First-principles data

1T-MnSe2 (P-3m1), +0.75% biaxial strain in the (0001) plane; MS-PBEl; density of electronic states g(E) within roughly 0.2 eV on either side of the Fermi level 0.231 states/eV per atom; average Fermi velocity 4.196 10⁵ m/s; spin polarisation in the vicinity of the Fermi level 80.23 %; largest atomic spin magnetic moment 3.301 μB [measured: unstrained MnSe2 (pyrite, Pa-3): ordered moment = 5 μB (for Mn)]
hexagonal Y2O (P6_3mc, no. 186); DFT-PBEsol; density of electronic states g(E) within roughly 0.2 eV on either side of the Fermi level 0.869 states/eV per atom
tetragonal Sr2CuZnO4 (P4/mmm, no. 123), +2% biaxial (001) strain at constant perpendicular cell length; r²SCAN+D4; density of electronic states g(E) within roughly 0.2 eV on either side of the Fermi level 0.090 states/eV per atom; strain energy Es 8.742 meV per atom; mean in-plane stress σ∥ (positive = tensile) 4.244 GPa
orthorhombic La4CuIn3 (Pmm2, no. 25), under uniaxial strain of +1% in the [010] direction; DFT-r2SCAN; density of electronic states g(E) within roughly 0.2 eV on either side of the Fermi level 0.818 states/eV per atom; strain energy Es 0.308 meV per atom; longitudinal stress in uniaxial tension (+) or compression (−) 0.395 GPa
monoclinic Pb2Si3 (C2/m, no. 12), with the lattice vectors of Sn2Si3; DFT (LDA); density of electronic states g(E) within roughly 0.2 eV on either side of the Fermi level 0.090 states/eV per atom
tetragonal Ir5Rh (P4/mmm, no. 123); TASK; density of electronic states g(E) within roughly 0.2 eV on either side of the Fermi level 0.907 states/eV per atom
trigonal MgNi3Ag2 (P-3m1, no. 164), with the lattice vectors of MgPd3Ag2; DFT-PBEsol; density of electronic states g(E) within roughly 0.2 eV on either side of the Fermi level 0.829 states/eV per atom
rhombohedral MnS2 (R-3m, no. 166); rVV10; density of electronic states g(E) within roughly 0.2 eV on either side of the Fermi level 0.261 states/eV per atom; average Fermi velocity 1.932 10⁵ m/s; spin polarisation in the vicinity of the Fermi level -18.40 %; largest atomic spin magnetic moment 2.835 μB [measured: MnS2 (pyrite, Pa-3): ordered moment = 5 μB (for Mn)]
hexagonal CoPd5 (P-62m, no. 189); MS-B86bl; density of electronic states g(E) within roughly 0.2 eV on either side of the Fermi level 1.310 states/eV per atom; spin polarisation in the vicinity of the Fermi level -75.16 %; largest atomic spin magnetic moment 2.325 μB
W2MoPt (P4/mmm); DFT-HSE06; density of electronic states g(E) within roughly 0.2 eV on either side of the Fermi level 0.659 states/eV per atom
orthorhombic LaNi2PO (Cmcm, no. 63); DFT-PBEsol; density of electronic states g(E) within roughly 0.2 eV on either side of the Fermi level 0.468 states/eV per atom; arithmetic mean of the Voigt and Reuss shear moduli 78.39 GPa; VRH Young's modulus 202.5 GPa; Poisson's ratio (Voigt–Reuss–Hill average) 0.292; polycrystalline longitudinal sound velocity 5.946 km s⁻¹; vt (polycrystal) 3.225 km s⁻¹
rhombohedral Lu5C (R-3m, no. 166); DFT (LDA); density of electronic states g(E) within roughly 0.2 eV on either side of the Fermi level 0.987 states/eV per atom
tetragonal TaNbRu4Ni2 (I4/mmm, no. 139); DFT-r2SCAN; density of electronic states g(E) within roughly 0.2 eV on either side of the Fermi level 0.791 states/eV per atom
TaPd (P4/nmm), +1.6% uniaxial strain along [100], other dimensions held; DFT-PBEsol; density of electronic states g(E) within roughly 0.2 eV on either side of the Fermi level 0.558 states/eV per atom; average Fermi velocity 4.411 10⁵ m/s; strain energy Es 3.666 meV per atom; longitudinal stress in uniaxial tension (+) or compression (−) 4.384 GPa
cubic Pt3Rh (Pm-3m, no. 221), P = 6 GPa; DFT-PBEsol; density of electronic states g(E) within roughly 0.2 eV on either side of the Fermi level 1.742 states/eV per atom; average Fermi velocity 3.299 10⁵ m/s
tetragonal CrFe2Rh (I4/mmm, no. 139); DFT-PBEsol (remark: doubtful); density of electronic states g(E) within roughly 0.2 eV on either side of the Fermi level 1.250 states/eV per atom; average Fermi velocity 2.656 10⁵ m/s; spin polarisation in the vicinity of the Fermi level -4.66 %; arithmetic mean of the Voigt and Reuss shear moduli 114.0 GPa; VRH Young's modulus 263.9 GPa; C11 206.7 GPa
hexagonal Ni3Ag3Sn2 (P-6m2, no. 187); DFT-PBEsol; density of electronic states g(E) within roughly 0.2 eV on either side of the Fermi level 0.599 states/eV per atom; arithmetic mean of the Voigt and Reuss shear moduli 39.98 GPa; VRH Young's modulus 109.0 GPa; C11 173.2 GPa; C12 103.9 GPa; C13 109.3 GPa
cubic MnPd2In (Fm-3m, no. 225), P = 2.5 GPa; rVV10+SOC; density of electronic states g(E) within roughly 0.2 eV on either side of the Fermi level 0.493 states/eV per atom; largest atomic spin magnetic moment 3.785 μB; highest atom-resolved orbital moment mL in absolute value 0.015 μB [measured: MnPd2In (Fm-3m) at ambient pressure: ordered moment = 4.3 μB (powder, for Mn, neutron diffraction)]
cubic TiCo2Sn (Fm-3m, no. 225), with the lattice vectors of HfCo2Sn; DFT-r2SCAN; density of electronic states g(E) within roughly 0.2 eV on either side of the Fermi level 0.223 states/eV per atom; average Fermi velocity 4.383 10⁵ m/s; spin polarisation in the vicinity of the Fermi level 90.58 %; largest atomic spin magnetic moment 1.344 μB [measured: unstrained TiCo2Sn (Fm-3m): ordered moment = 1.03 μB (for Co, Moment per Co)]
rhombohedral Zr3N2 (R-3m, no. 166), under uniaxial strain of +1.2% in the [1-100] direction; r²SCAN+SOC; density of electronic states g(E) within roughly 0.2 eV on either side of the Fermi level 0.423 states/eV per atom
cubic TiMo3CN3 (Pm-3m, no. 221); rMS-RPBEl; density of electronic states g(E) within roughly 0.2 eV on either side of the Fermi level 0.571 states/eV per atom
BaNi3 (R-3m); DFT-r2SCAN; density of electronic states g(E) within roughly 0.2 eV on either side of the Fermi level 0.813 states/eV per atom; average Fermi velocity 3.167 10⁵ m/s
orthorhombic HfZr3C4 (Cmmm, no. 65); DFT-r2SCAN; density of electronic states g(E) within roughly 0.2 eV on either side of the Fermi level 0.127 states/eV per atom
BaCrF6 (R-3m); DFT-PBEsol; density of electronic states g(E) within roughly 0.2 eV on either side of the Fermi level 0.911 states/eV per atom; spin polarisation in the vicinity of the Fermi level 100 %; largest atomic spin magnetic moment 1.694 μB